First-principles data

Calculations on monoclinic Hf<sub>2</sub>BiPrO<sub>7</sub> in #4 with HSE06 (remark: 4f levels left out) yield a calculated band gap of 4.64 eV.
With HSE06, we obtain for monoclinic Bi<sub>2</sub>CdCa<sub>2</sub> in #6 a calculated band gap of 0.14 eV.
Calculations on orthorhombic SnBrF in #33 with DD-r2SCANH with spin-orbit coupling yield a calculated band gap of 4.79 eV.
Calculations on orthorhombic Mo<sub>3</sub>SeS<sub>5</sub> in #33 with HSE06+D3 yield a calculated band gap of 1.20 eV.
With r²SCAN, we obtain for tetragonal GaBe<sub>2</sub>IrRuGe in #99 a calculated band gap of 0.00 eV.
Calculations on aragonite CaCO3 in Pnma with r²SCAN yield a calculated band gap of 4.90 eV.
As measured, V2O5 (Pmmn) has a band gap of 2.23 eV. With HSE06, we obtain for orthorhombic V<sub>2</sub>O<sub>5</sub> in #59 a calculated band gap of 3.25 eV.
Calculations on orthorhombic ZnCd<sub>2</sub>MgO<sub>4</sub> in #74 with HSE06 yield a calculated band gap of 1.92 eV.
Calculations on Mg3MoO2N2 in P63/mmc with r²SCAN yield a calculated band gap of 1.22 eV.
With HSE06, we obtain for tetragonal GaInPt<sub>2</sub>Ta<sub>2</sub> in #115 a calculated band gap of 1.49 eV.
Experiment gives Be2SiO4 (R-3) a band gap of 8.5 eV (single crystal, 300 K, estimate from VUV reflection and luminescence excitation spectra). Calculations on tetragonal Be<sub>2</sub>SiO<sub>4</sub> in #111 with HSE06 yield a calculated band gap of 8.01 eV.
Calculations on monoclinic BeCs<sub>2</sub>GeTe<sub>4</sub> in #15 with HSE06 yield a calculated band gap of 1.03 eV.
Calculations on monoclinic WBi<sub>2</sub>Ag<sub>2</sub>O<sub>7</sub> in #9 with HSE06 yield a calculated band gap of 2.63 eV.
With HSE06, we obtain for monoclinic TaTiCaNaO<sub>6</sub> in #4 a calculated band gap of 4.30 eV.
Calculations on cubic IrThSb in #216 with HSE06 yield a calculated band gap of 1.07 eV.
With HSE06, we obtain for rhombohedral InScO<sub>3</sub> in #148 a calculated band gap of 4.88 eV.
Calculations on triclinic Zn<sub>3</sub>HgAg<sub>2</sub>Tl<sub>2</sub>As<sub>4</sub>Se<sub>12</sub> in #1 with HSE06 yield a calculated band gap of 2.04 eV.
With HSE06, we obtain for tetragonal Au<sub>2</sub>AgGe<sub>2</sub>Si<sub>3</sub>P<sub>6</sub> in #121 a calculated band gap of 0.78 eV.
In experiments on MgTe (phase not stated), the band gap is 3.5 eV (approximate value). Calculations on rhombohedral MgTe in #166 with HSE06 yield a calculated band gap of 1.82 eV.
Calculations on defect chalcopyrite Al<sub>2</sub>HgTe<sub>4</sub> with HSE06 yield a calculated band gap of 1.96 eV.
With r²SCAN, we obtain for LiMgTa2O4F in P-6c2 a calculated band gap of 2.14 eV.
Calculations on cubic ZnOs<sub>2</sub>W in #225 with HSE06 yield a calculated band gap of 0.00 eV.
Calculations on Ca4MgNi in F-43m with r²SCAN yield a calculated band gap of 0.00 eV.
With HSE06, we obtain for tetragonal Pt<sub>5</sub>Pd<sub>3</sub>Se<sub>8</sub> in #81 a calculated band gap of 0.80 eV.